InAlN₂ (space group R3m) was studied in GLLB-SC, where its calculated E_g^dir equals 1.875 eV. Measurements on Al0.5In0.5N (alloy, wurtzite, P63mc) find an optical gap of 2.56 eV (film, sputtered on sapphire, degenerate n-type 10^20-10^21 cm-3, Burstein-Moss shifted).

Within HSE06, HfSn₂ (space group Cmcm) ((001)-plane biaxial strain: -2.25%, cell clamped out of plane) is found to have a mean density of states in a window of roughly ±0.2 eV centred on E_F of 0.262 states/eV per atom, an energy relative to the unstrained structure of 15.36 meV/atom and a mean biaxial stress (tension positive) of -5.141 GPa.

Within PBEsol, KYIn₂Cl₆ (space group R3) is found to have a mean electronic dielectric constant ε_∞ of 3.390, a long-wavelength refractive index n_∞ averaged over polarisation directions of 1.841 and an optical birefringence (extraordinary minus ordinary) of -0.035.

Pd₃S₂ (space group R32) was studied in LDA, where its formation energy per atom equals -0.4 eV per atom.

Within r2SCAN, Sr6Bi3IBr2 (space group C2/m) is found to have a cell volume per atom of 39 Å^3/atom.

Within WC, WMoPt4 (space group P4/mmm) is found to have a calculated bandgap of 0.0 eV.

Al3InSi2S2 (space group C2) was studied in r2SCAN, where its average distance from Al to its 4 nearest neighbors equals 2.414 angstrom and its average distance from In to its 4 nearest neighbors equals 2.616 angstrom.

Within PET-OMat-S (machine-learned potential), Mg₂CdSc₆Hg₃ (space group Cmmm) is found to have a K_0 of 64 GPa.

Sn₄GeTe₅ (space group I4) was studied in MVS, where its calculated bandgap equals 0.4 eV.

Ga₄BAs₅ (space group I-4m2) (+1% strain applied along the [100] axis) was studied in revPBE0, where its cell volume per atom equals 21 Å^3/atom.

AgCoB (space group P4/nmm) was studied in LDA, where its mean density of states in a window of roughly ±0.2 eV centred on E_F equals 0.392 states/eV per atom.

Within AM05, Ba₃SrNb₂O₉ (space group P-3m1) is found to have a cell volume per atom of 16 Å^3/atom. Experiment gives Ba3SrNb2O9 (P63/mmc) a volume of 16.33 Å³/atom (diffraction).

Within HISS+SOC, Li₂Ga₂SeS₃ (space group C2) is found to have a harmonic mean of the directional hole effective masses of 0.573 mₑ, a polycrystalline shear modulus in the Voigt-Reuss-Hill approximation of 24.73 GPa, a Young's modulus E in the Hill approximation of 63.49 GPa, a Γ-point frequency of the computational cell's topmost phonon branch of 382.5 cm⁻¹, a mixing enthalpy with respect to I-42d LiGaS₂ and I-42d LiGaSe₂ of 4.017 meV/atom and a ν (Hill average) of 0.284.

Within r2SCAN, Sr₃Ti₂SnO₉ (space group P-3m1) is found to have an electron band mass of 1.30 mₑ.

ZnIn₂S₂Se₂ (space group C2) was studied in HSE06, where its calculated E_g^dir equals 2.150 eV.

GaAl2B2N5 (space group Imm2) was studied in PBEsol, where its polycrystalline shear modulus in the Voigt-Reuss-Hill approximation equals 160.5 GPa, its Young's modulus E in the Hill approximation equals 396.1 GPa, its ν (Hill average) equals 0.234, its Vickers hardness predicted by an empirical model equals 24.24 GPa and its longitudinal sound velocity v_l (polycrystalline) equals 10.55 km/s.